Calculated properties

TaNbN2 (Pmm2) / DFT (LDA) (remark: doubtful: it includes the strain energy of another functional's geometry) / ΔE$_{f}$: -1.6 eV/atom
δ-molybdenum mononitride (P6$_{3}$mc) / DFT (PBE) / cell volume per atom: 10 Å3/atom [lab value: volume = 10.01 Å³/atom (diffraction)]
rhombohedral MnCo$_{3}$PbSi$_{3}$ (manganese cobalt lead silicide) (R3) / DFT (LDA) / net spin moment: 0.2 μB/atom
alpha-PbO2-type tin(IV) oxide (Pbcn) / DFT (PBE) (remark: without LO-TO splitting) / ω$_{max}$(Γ): 687 cm^-1 [lab value: SnO2 (rutile, P42/mnm): highest zone-centre phonon = 776 cm⁻¹ (B2g Raman)]
rhombohedral CdInAlO$_{4}$ (cadmium indium aluminum oxide) (R3m) / SevenNet-0 (machine-learned potential) / B$_{0}$: 146 GPa
HfSnO4 (P-421m) / DFT (PBE) / calculated electronic band gap: 2.4 eV
trigonal ZrTiVN$_{3}$ (zirconium titanium vanadium nitride) (P3m1), under biaxial strain of -3% in the (11$\bar{2}$0) plane, other dimensions fixed / MACE-MPA-0 (machine-learned potential) / strain-induced change in total energy: 36.92 meV/atom / average in-plane stress (σ$_{xx}$ + σ$_{yy}$)/2 (tensile > 0): -21.61 GPa
tetragonal SrNbO$_{2}$Se (P4/mmm), under 15 GPa pressure / revTPSS (remark: doubtful) / D(E) averaged from about 0.2 eV below to about 0.2 eV above E$_{F}$: 0.257 states/eV per atom
monoclinic Ca$_{4}$GeN$_{4}$ (P2$_{1}$/c), under biaxial strain of -3% in the (010) plane / r2SCAN+D3(BJ)-ATM / conduction-band effective mass: 0.40 m0
monoclinic Ge$_{5}$SiN$_{8}$ (Pm), -1% [010] uniaxial strain / DFT (LDA) (remark: doubtful) / hole eff. mass (directional harmonic avg.): 4.375 m0
orthorhombic NiCoB (nickel cobalt boride) (Fmmm) / DFT (PBE) / cell volume per atom: 9 Å3/atom
NbHfO₄ (P2₁) / MACE-MPA-0 (machine-learned potential) / cell volume per atom: 11 Å3/atom
orthorhombic Al$_{3}$AsSb$_{2}$ (Imm2) / DFT (PBEsol) (remark: doubtful) / ε(0): 13
orthorhombic FeTeSe (Pmn2$_{1}$), +1.5% [010] uniaxial strain / DFT (PBEsol) / strain-induced change in total energy: 2.157 meV/atom / uniaxial stress σ (positive in tension): 2.594 GPa
Fe$_{2}$AsI, nanosheet / rSCAN / net spin moment: 1.4 μB/atom
Be2Hf2AlSb (P-6m2) / DFT (LDA) / cell parameter a: 3.916 Å / lattice parameter c: 7.067 Å / D$_{calc}$: 9.266 g/cm3 / average nearest-neighbor distance ⟨d$_{NN}$⟩: 2.449 Å / smallest first-neighbour distance of hafnium: 2.825 Å / distance from Hf to its farthest first-shell neighbor: 2.915 Å
tetragonal CdZn$_{2}$Te$_{3}$ (cadmium zinc telluride) (I$\bar{4}$m2), +1.5% [001]/[110] shear strain / DFT (PBEsol) (remark: without LO-TO splitting) / ω$_{max}$(Γ): 185 cm^-1
SnMoS4 (P-6m2), +1.5% biaxial strain in the (0001) plane, other dimensions held / PBE+D3(BJ) / minimum optical phonon frequency ω$_{min}$ at the Γ point (imaginary modes negative): 17.09 cm^-1
SnSi2O6 (C2) / DFT (PBE) / cell volume per atom: 15 Å3/atom
hexagonal Hf$_{3}$Co$_{3}$GeSi$_{2}$ (P$\bar{6}$) / DFT (PBEsol) / D(E) averaged from about 0.2 eV below to about 0.2 eV above E$_{F}$: 0.675 states/eV per atom / largest on-site spin moment: 0.008 μ_B / spin polarization near the Fermi level: 0.25 %
orthorhombic SiSn (Pmma) / DFT (LDA) (remark: doubtful: the k-mesh, or the interpolation on it, may be too coarse) / minimum optical phonon frequency ω$_{min}$ at the Γ point (imaginary modes negative): -61.36 cm^-1
Ca2Nb2O7 (Fd-3m), -1% biaxial strain in the (110) plane / MACE-MPA-0+D3(BJ) (machine-learned potential) / cell volume per atom: 13 Å3/atom [lab value: unstrained Ca2Nb2O7 (Fd-3m): volume = 12.56 Å³/atom (diffraction)]
trigonal Ag-Cu-Sn compound Ag$_{5}$CuSn$_{6}$ (P$\bar{3}$m1), under biaxial strain of -1% in the (0001) plane / DFT (LDA) / D(E) averaged from about 0.4 eV below to about 0.4 eV above E$_{F}$: 0.334 states/eV per atom / average in-plane stress (σ$_{xx}$ + σ$_{yy}$)/2 (tensile > 0): -1.645 GPa
monoclinic Ge$_{4}$SSe$_{2}$Te (Pm) / DFT (r2SCAN) (remark: doubtful: it includes the strain energy of another functional's geometry) / ΔE$_{f}$: -0.1 eV/atom
SrBeS4 (P21/c) / PET-MAD-S 1.6 (machine-learned potential) (remark: doubtful: it relaxed to a cell whose proportions differ from the given one's by over 8%) / B$_{0}$: 32 GPa
monoclinic Nb-W compound NbW$_{3}$ (P2/m) / DFT (PBEsol) / D(E) averaged from about 0.2 eV below to about 0.2 eV above E$_{F}$: 0.380 states/eV per atom / Fermi-surface average of v$_{F}$: 7.604 10⁵ m/s
monoclinic BiGaO$_{3}$ (bismuth gallium oxide) (C2/m) / SevenNet-l3i5 (machine-learned potential) / ΔE$_{f}$: -1.4 eV/atom
trigonal In$_{5}$AlAs$_{6}$ (indium aluminum arsenide) (P3m1), under biaxial strain of -0.75% in the (0001) plane / DFT (LDA) / strain-induced change in total energy: 1.246 meV/atom / average in-plane stress (σ$_{xx}$ + σ$_{yy}$)/2 (tensile > 0): -0.983 GPa
orthorhombic PbSrTi$_{2}$O$_{6}$ (lead strontium titanium oxide) (Amm2) / DFT (r2SCAN) (remark: without LO-TO splitting) / ω$_{max}$(Γ): 725 cm^-1
tetragonal SrMgTe$_{2}$ (strontium magnesium telluride) (P4/mmm) / DFT (r2SCAN) / ΔE$_{f}$: -1.4 eV/atom
orthorhombic W-Co compound WCo$_{7}$ (Pmm2), under biaxial strain of +1% in the (100) plane / DFT (PBE) / net spin moment: 1.1 μB/atom
Ta6NbC7 (R-3m) / DFT (PBEsol) / cell parameter a: 3.143 Å / lattice parameter c: 53.88 Å / D$_{calc}$: 13.65 g/cm3 / average nearest-neighbor distance ⟨d$_{NN}$⟩: 2.219 Å / smallest first-neighbour distance of tantalum: 2.212 Å / distance from Ta to its farthest first-shell neighbor: 2.225 Å